Computed values

1. triniobium octabromide (Nb3Br8) (R-3m): MS2 lattice parameter a 7.105 angstrom, cell parameter along the c axis 41.339 angstrom; vs measured: a = 7.08, c = 38.975 Å (β)
2. ZnB12O14(OH)10 (P21/c), using the r2SCAN-rVV10 relaxed structure: HISS calculated energy gap 8.92 eV
3. rhombohedral BiFeO3 (R3c): BEEF-vdW spin moment per Fe atom 3.57 Bohr magnetons; vs measured: ordered moment = 3.9 μB (for Fe, give or take 0.2, including the spin that spreads onto neighbouring oxygen, at 5 K, by inelastic neutron scattering, on a single crystal)
4. magnesium aluminate spinel: r2SCAN+D3 (remark: the highest of several) LO phonon frequency at Γ 863 1/cm
5. chalcopyrite zinc silicon phosphide, structure from r2SCAN relaxation: r2SCAN with independent particles and r2SCAN's gap (remark: at long wavelengths) index of refraction 3.13, optical birefringence 0.0133; vs measured: refractive index = 3.06 (at 900 nm, in the basal plane, 300 K), size of the birefringence = 0.0065 (at 2066 nm, 77 K)
6. B2 RuAl (Pm-3m): B3LYP volume per atom 13.5 Å³ per atom; vs measured: volume = 13.39 Å³/atom (diffraction)
7. NaBrO3 (P213), on the r2SCAN+rVV10 structure: r2SCAN meta-GGA (remark: of the electrons alone, at long wavelengths) index of refraction 1.65, optical birefringence 0.000; vs measured: refractive index = 1.617 (single crystal, at 589 nm, 298 K)
8. Heusler Ru2TiSn: HSE06+D3 calculated minimum direct band gap 0.73 eV
9. rutile zinc fluoride (P42/mnm): OFR2 polycrystalline shear modulus G 29.4 GPa, polycrystalline elastic modulus E 81.3 GPa, isotropic Poisson's ratio 0.383, elastic constant C11 122 GPa, elastic constant C12 109 GPa, elastic constant C13 99.6 GPa; vs measured: shear modulus = 39.4 GPa, Poisson's ratio = 0.341 (rutile, 298 K, Hill average of single-crystal constants, ultrasonic pulse), C11 = 125.5 GPa, C12 = 91.8 GPa, C13 = 83 GPa
10. ferberite (iron tungstate) (P2/c): PBE+D3 (remark: D3 may have made this false; in its own antiferromagnetic order) magnetization M 0.00 Bohr magnetons per atom
11. gadolinium monosilicide (GdSi) (Pnma): optB88-vdW lattice parameter a 8.036 angstrom, unit cell dimension b 3.867 angstrom, cell parameter along the c axis 5.763 angstrom; vs measured: a = 7.973, b = 3.858, c = 5.753 Å (diffraction, on the paper's own axes)
12. ZnSc2S4 (Fd-3m): HSE06+D3 calculated minimum direct band gap 1.51 eV; vs measured: band gap = 2.07 eV (powder, diffuse reflectance)